{"compound": "ordered PbS0.75Te0.25", "space_group": "Cmmm", "method": "DFT (PBEsol)", "atomic volume [Å³/atom]": 27.6}
{"compound": "V-Fe compound V3Fe4", "space_group": "I4/mmm", "system": "+1% biaxial strain in the (001) plane", "method": "PBEsol+DMFT", "theoretical electronic band gap [eV]": 0.00}
{"compound": "CN", "space_group": "Pnnm", "system": "at 4 GPa", "method": "HSE06 hybrid DFT", "theoretical electronic band gap [eV]": 5.42}
{"compound": "SnGe2C3Si2", "space_group": "P1", "method": "SCAN", "theoretical direct band gap [eV]": 0.159}
{"compound": "CsNaPdSe2", "space_group": "Imm2", "method": "TASK", "theoretical electronic band gap [eV]": 1.38}
{"compound": "LaPbO2Br", "space_group": "I4mm", "method": "PBEsol+D3", "theoretical direct band gap [eV]": 3.022}
{"compound": "Pd6BBi2", "space_group": "Fm-3m", "method": "PET-OMat-S (machine-learned potential)", "atomic volume [Å³/atom]": 17.0}
{"compound": "CaHgAs (calcium mercury arsenide)", "space_group": "P63mc", "system": "on the lattice of CaAuAs", "method": "vdW-DF2", "theoretical electronic band gap [eV]": 0.00}
{"compound": "Ga4Al2P3As3", "space_group": "Pm", "system": "+1.2% uniaxial strain along [100]", "method": "PBEsol+D3(BJ)", "me* [m₀]": 0.20}
{"compound": "Ti-Ni-Ga compound TiNi2Ga", "space_group": "P4/mmm", "method": "PET-OMat-S (machine-learned potential)", "remark": "without LO-TO splitting", "highest Γ-point phonon frequency [cm^-1]": 282}
{"compound": "Mn-Ni-Al compound Mn3NiAl4", "space_group": "Pmmm", "method": "PET-OMat-S (machine-learned potential)", "atomic volume [Å³/atom]": 12.5}
{"compound": "MnRuRhGe (manganese ruthenium rhodium germanide)", "space_group": "F-43m", "system": "-1% biaxial strain in the (001) plane", "method": "r2SCAN meta-GGA", "atomic volume [Å³/atom]": 13.5}
{"compound": "ordered W0.5Mo0.5O3", "system": "two-dimensional (2D) nanosheet, +0.8% biaxial strain in its plane", "method": "HSE06 hybrid DFT", "me* [m₀]": 0.60}
{"compound": "Ta4Ir5Sb5 (tantalum iridium antimonide)", "space_group": "I-4", "method": "revM11", "theoretical electronic band gap [eV]": 6.06}
{"compound": "TiFeCoIn", "space_group": "F-43m", "method": "WC", "N(E) within ~0.2 eV of EF [states/eV per atom]": 0.311, "average band velocity magnitude at EF [10⁵ m/s]": 2.136}
{"compound": "ordered Mg0.5Hg0.5GeP2", "space_group": "I-4", "system": "-1.2% uniaxial strain along [001]", "method": "r2SCAN meta-GGA", "me* [m₀]": 0.14}
{"compound": "Ta5CoSi2 (tantalum cobalt silicide)", "space_group": "P-4m2", "method": "r2SCAN meta-GGA", "density [g/cm^3]": 13.56, "⟨dNN⟩ [Å]": 2.560, "lattice constant a [Å]": 5.043, "length of lattice vector c [Å]": 4.909, "average nearest-neighbor distance at the 14-coordinate Ta site [Å]": 2.903}
{"compound": "CoIn3", "space_group": "P42/mnm", "system": "+1.6% biaxial strain in the (100) plane", "method": "DFT-LDA", "N(E) within ~0.4 eV of EF [states/eV per atom]": 0.502}
{"compound": "ZrTiSnS6", "space_group": "R3", "method": "r2SCAN+D3(BJ)", "directionally averaged hole effective mass (harmonic mean) [m₀]": 0.762}
{"compound": "Mg2AgAlTe4", "space_group": "I-42m", "method": "DFT (PBEsol)", "incompressibility [GPa]": 42}
{"compound": "KLiMnO2", "space_group": "C2/m", "system": "spins alternating (010) planes", "method": "PBEsol+SOC", "largest atomic spin magnetic moment [Bohr magnetons]": 4.222, "magnitude of the largest atomic orbital magnetic moment [Bohr magnetons]": 0.001, "energy difference ΔE with respect to the ferromagnetically initialised state [meV per Mn atom]": -2.09}
{"compound": "rock-salt magnesium monosulfide", "space_group": "Fm-3m", "measured": "volume = 17.61 Å³/atom (diffraction)", "method": "r2SCAN meta-GGA", "atomic volume [Å³/atom]": 17.5}
{"compound": "Ni-Cu-Al compound NiCu3Al4", "space_group": "Cmmm", "method": "r2SCAN meta-GGA", "formation energy from the elements [eV/atom]": -0.34}
{"compound": "ScSiSe3", "space_group": "R-3", "system": "+4.5% biaxial strain in the (0001) plane", "method": "HSE06+D3", "atomic volume [Å³/atom]": 26.5}